When CdZnSi2As4 [I-4] is calculated with DFT-HSE06, the calculated band gap is 1.7 eV.

When interstitial F in orthorhombic MgB₇ (magnesium heptaboride) [Imma] is calculated with DFT-PBEsol, the volume that one added F atom takes up is 9.4 Å³ and the change of the cell's net moment with one F atom added is 0.00 μB.

We ran the study of adsorption in BEEF-vdW (on RPBE's structures) on the (103) surface of TmCu2Ge2 [I4/mmm] (slab: large) and found that its spread of the adsorption energy of H2O over BEEF-vdW's ensemble is 0.17 eV, its spread of the adsorption energy of NH3 over BEEF-vdW's ensemble is 0.17 eV and its spread of the adsorption energy of H2O less that of NH3 over BEEF-vdW's ensemble is 0.01 eV.

We ran DFT-PBEsol on Ti5Si4 [P41212] and found that its formation energy is -0.9 eV/atom. Experimentally, Ti5Si4 (P41212) has a formation enthalpy of -707 kJ/mol (direct reaction calorimetry).

We ran r2SCAN+U on tetragonal La₄Ni₃O₈ (La438) [I4/mmm] and found that its shear modulus is 60 GPa and its Young's modulus is 159 GPa.

When tetragonal Ba₅OS₄ [I4] is calculated with DFT-r2SCAN, the shear modulus is 25 GPa and the Young's modulus is 63 GPa.

We ran DFT-HSE06 on orthorhombic bismuth aluminum oxide Bi₃AlO₆ [Cmc2₁] and found that its volume is 15 Å³/atom.

When LuMgCrS4 [Imma] is calculated with DFT-r2SCAN, the formation energy is -1.6 eV/atom.